Crystal	Space group	System	Functional	Remark	Result	measured
Hf2SnSiO8	I-4m2	+1.5% biaxial strain in the (100) plane	r2SCAN	-	c-axis lattice parameter 6.474 angstrom; ρ_calc 7.199 g/cm³; avg. NN distance rNN 1.839 angstrom; shortest Sn–X distance (X in the first shell) 1.924 angstrom; first-shell Sn bond distance (max.) 1.925 angstrom; perpendicular strain ε⊥ along the (100) normal -1.278 %	-
GaAlPSb	Cm, No. 8	-	PBE	-	formation enthalpy -0.28 eV/atom	-
Sc3In2N5	I4/mmm, No. 139	-	PBE	without LO-TO splitting	maximum zone-center phonon frequency (no LO-TO splitting) 597 cm⁻¹	-
HfMo2N3	Immm, No. 71	-	r²SCAN+rVV10	-	density of electronic states g(E) within roughly 0.2 eV on either side of the Fermi level 0.426 states/eV per atom	-
CsCl-type LaHg	-	under biaxial strain of -1.5% in the (001) plane	r2SCAN	-	V/N 29.4 Å3/atom	unstrained LaHg (Pm-3m): volume = 28.85 Å³/atom (diffraction)
GeC5	P3m1	-1.2% biaxial strain in the (0001) plane	GW (G0W0@PBE)	-	theoretical band gap Eg 1.37 eV	-
ZrGeO4 (zirconium germanate)	I-4m2, No. 119	-	PET-OMAD-S (machine-learned potential)	-	elastic stiffness c44 42.54 GPa; Poisson's ratio (Voigt–Reuss–Hill average) 0.358; polycrystalline longitudinal sound velocity 7.042 km s⁻¹; polycrystalline transverse sound velocity 3.308 km s⁻¹; Debye temperature from elastic wave velocities 478.8 K	-
Ni3Cu3Si2	R-3m, No. 166	-	PET-OMat-S (machine-learned potential)	without LO-TO splitting	maximum zone-center phonon frequency (no LO-TO splitting) 291 cm⁻¹	-
HfZr2TiO8	C222	+3% shear strain between [010] and [100]	HSE06	-	theoretical Eg^dir 4.630 eV	-
WC-type molybdenum phosphide	-	+0.8% strain applied along the [0001] axis	r2SCAN	-	density of electronic states g(E) within roughly 0.2 eV on either side of the Fermi level 0.372 states/eV per atom; average electron speed at the Fermi level 6.394 10⁵ m/s; strain energy Es 1.157 meV/atom; uniaxial stress (+ tensile, − compressive) 3.237 GPa	-
ZrSnS4	-	sheet, on the lattice of ZrSnSe4	LDA	-	electron affinity χ 6.53 eV	-
MgAl3B8	Pmmm, No. 47	+3.6% biaxial (001) strain at constant perpendicular cell length	PBEsol	-	density of electronic states g(E) within roughly 0.4 eV on either side of the Fermi level 0.124 states/eV per atom; strain energy Es 31.32 meV/atom; mean in-plane stress (negative in compression) 14.79 GPa	-
InB2AlN4	P3m1, No. 156	-	HSE06@PBE	-	theoretical Eg^dir 1.800 eV	-
YAlO3 (yttrium orthoaluminate)	R-3c, No. 167	under biaxial strain of +1.5% in the (0001) plane	LDA	-	V/N 10.0 Å3/atom	unstrained YAlO3 (P63/mmc): volume = 12.34 Å³/atom (diffraction)
Pb5ZnS4Se2	C2/m, No. 12	-	SevenNet-l3i5 (machine-learned potential)	without LO-TO splitting	maximum zone-center phonon frequency (no LO-TO splitting) 254 cm⁻¹	-
NiCoSi4	R-3m, No. 166	at 16 GPa	PBEsol	-	density of electronic states g(E) within roughly 0.4 eV on either side of the Fermi level 0.168 states/eV per atom	-